Crystal; Space group; Theory; Theoretical energy band gap [eV]; expt.
PdPt3S4; Fmmm; r2SCAN+rVV10; 0.4; -
rhombohedral SbI3; R-3; HSE06@PBE; 2.6; band gap 2.1 eV (single crystal, 295 K, optical absorption)